crystal	space group	system	method	remark	result	experiment
Mg4Pt2GaSn	P-6m2	-	PBEsol	-	volume 19 Å³ per atom	-
Yb2NiPdSb2	P-4m2	-	HSEsol	doubtful: the run may have ended in a false, metastable or unconverged electronic or spin state	volume 22 Å³ per atom	-
SrAu3Ni2	P6/mmm	-	SevenNet-0 (machine-learned potential)	-	shear modulus (Hill average) 40.27 GPa; Young's modulus (Hill average) 109.3 GPa; elastic constant C11 176.5 GPa; elastic constant C12 92.41 GPa; elastic constant C13 96.95 GPa; elastic constant C33 232.3 GPa	-
Nb3W6Mo2	C2/m	-	PBEsol	-	volume 16 Å³ per atom	-
Co3Pt2Ni3	R-3m	-	r2SCAN+rVV10	-	density of states within about 0.2 eV of the Fermi level 0.857 states/eV per atom; spin polarisation near the Fermi level -67.93 %; largest spin moment on one atom 2.179 μB	-
Cs2LiRuC6N6	Fm-3m	-	SevenNet-0 (machine-learned potential)	-	volume 20 Å³ per atom	-
anatase (titanium dioxide)	-	-	MS1	-	volume 12 Å³ per atom	volume 11.36 Å³/atom (diffraction)
CoNiCuAl2	P3m1	at 3 GPa	HLE17	-	density of states within about 0.2 eV of the Fermi level 0.517 states/eV per atom	-
ordered Co3PtSi0.5Ge1.5	P3m1	-	r2SCAN	doubtful: it includes the strain energy of another functional's geometry	formation energy -0.1 eV per atom	-
ZrV3O6	R-3	-	PBEsol	-	formation energy -2.7 eV per atom	-
Cd5ZnSTe5	Pmm2	-	HSE06	-	onset of strong absorption (10 per μm) 2.957 eV; reflectance at 589 nm 22.98 %; refractive index at 589 nm 2.820; extinction coefficient at 589 nm 0.233; refractive index at 193 nm 1.848; extinction coefficient at 193 nm 1.906	-
CoPt2Pd	P4/mmm	-	EAM (force field)	-	elastic constant C44 86.88 GPa; Poisson's ratio (Hill average) 0.382; longitudinal speed of sound in a polycrystal 4.498 km/s; transverse speed of sound in a polycrystal 1.965 km/s; elastic Debye temperature 275.4 K	-
LiVRhTl	F-43m	-	vdW-DF-C09	-	hole mass (harmonic mean over directions) 0.316 m_e; shear modulus (Hill average) 33.71 GPa; Young's modulus (Hill average) 93.72 GPa; elastic constant C11 176.8 GPa; elastic constant C12 125.0 GPa	-
CrB-type niobium monoboride	-	-	r2SCAN	-	density of states within about 0.2 eV of the Fermi level 0.230 states/eV per atom; mean Fermi velocity 6.128 10⁵ m/s	-
MgLa2Te4	R-3m	-	LDA	-	mean electron effective mass 0.55 electron masses	-
TiCo6Al6	Immm	-	PET-OMat-S (machine-learned potential)	-	volume 13 Å³ per atom	-